greenockite (CdS) by HSE06 hybrid DFT → cell volume per atom 25.5 Å³ per atom [experiment: volume = 25.12 Å³/atom (diffraction)]
hexagonal Nb2Ir3Ru3 intermetallic (P-6m2), superlattice with a 1 + 1 repeat by DFT (PBEsol) → formation enthalpy -0.39 eV atom⁻¹
tetragonal Co2CuPdPtSi (P-4m2), superlattice with a 2 + 2 repeat by MACE-MPA-0 (machine-learned potential) → elastic modulus C44 24.14 GPa, Voigt-Reuss-Hill Poisson ratio ν_VRH 0.411, polycrystalline P-wave velocity 4.200 km/s, aggregate shear-wave velocity V_S 1.630 km/s, Debye temperature Θ_D from the average sound velocity 225.0 K
tetragonal manganese cobalt nitride (MnCoN2) (P-4m2), superlattice with a 4 + 4 repeat by vdW-DF3-opt2 → electronic density of states near the Fermi level (within about 0.4 eV) 0.781 states/eV per atom
tetragonal zirconium ruthenium silicide (ZrRu2Si2) (I4/mmm) by PET-OMAD-S (machine-learned potential) → G_H 76.62 GPa, Young's modulus (Voigt–Reuss–Hill average) 202.5 GPa, elastic modulus C11 287.4 GPa, elastic modulus C12 126.8 GPa, elastic modulus C13 146.7 GPa, elastic modulus C33 287.3 GPa
VCrN (P-31m), 2 + 2 superlattice by HSE06 hybrid DFT → formation enthalpy -0.33 eV atom⁻¹
orthorhombic ZrTiNi2Pd2 intermetallic (Cmm2), superlattice with a 2 + 2 repeat by DFT (PBEsol) → electronic density of states near the Fermi level (within about 0.4 eV) 0.743 states/eV per atom
hexagonal AgCu6In intermetallic (P-6m2) by PET-MAD-S 1.6 (machine-learned potential) → incompressibility 117 GPa
tetragonal Pb2SSe (P4/mmm), superlattice with a 1 + 1 repeat by DFT-LDA → G_H 33.79 GPa, Young's modulus (Voigt–Reuss–Hill average) 85.70 GPa, Voigt-Reuss-Hill Poisson ratio ν_VRH 0.268, polycrystalline P-wave velocity 3.582 km/s, aggregate shear-wave velocity V_S 2.016 km/s, Debye temperature Θ_D from the average sound velocity 224.8 K
tetragonal AgAs2CuO2Th2 (P-4m2) by DFT (PBEsol) → formation enthalpy -1.93 eV atom⁻¹
MnMoIr6 (P-3m1), 2 + 2 superlattice by TM → theoretical bandgap 0.00 eV
tetragonal Ti4NiPt intermetallic (P4/nmm), superlattice with a 2 + 2 repeat by r2SCAN meta-GGA → electronic density of states near the Fermi level (within about 0.4 eV) 0.738 states/eV per atom
rhombohedral vanadium molybdenum silicide (V3Mo3Si2) (R-3), superlattice with a 2 + 2 repeat by HSE06 hybrid DFT → formation enthalpy -0.54 eV atom⁻¹
trigonal AsCuPZr2 (P3m1), superlattice with a 4 + 4 repeat by r2SCAN meta-GGA → theoretical bandgap 0.00 eV
monoclinic TaMoRhCu5 intermetallic (Cm), superlattice with a 2 + 2 repeat by r2SCAN meta-GGA → cell volume per atom 13.2 Å³ per atom
hexagonal C2GaGeMn2Zr2 (P-6m2), superlattice with a 1 + 1 repeat by DFT (PBEsol) → formation enthalpy -0.41 eV atom⁻¹
cubic MgTiIrZn intermetallic (F-43m) by DFT (PBEsol) → cell volume per atom 14.9 Å³ per atom
orthorhombic BCCoSc (Pmm2), superlattice with a 1 + 1 repeat by r2SCAN meta-GGA → cell volume per atom 11.1 Å³ per atom
KRbInCuCl6 (R-3m), 2 + 2 superlattice by r2SCAN meta-GGA → cell volume per atom 25.5 Å³ per atom
tetragonal rubidium copper carbide (RbCuC2) (P4_2/mmc) by MS-PBEl → electron effective mass 0.48 mₑ
orthorhombic GeIr2SiTi2 (Pmn2_1) by r2SCAN meta-GGA → electronic density of states near the Fermi level (within about 0.4 eV) 0.628 states/eV per atom
SeTe2, nanosheet, bilayer, 180° twist, Te on top of Te by DFT-LDA → interlayer binding energy of the bilayer 0.300 J/m2
orthorhombic Hf3Al intermetallic (Pmmn) by r2SCAN meta-GGA → cell volume per atom 20.4 Å³ per atom
rhombohedral Ca2Ag3Ga intermetallic (R-3m) by HSE06 hybrid DFT (remark: doubtful: it includes the strain energy of another functional's geometry) → formation enthalpy -0.29 eV atom⁻¹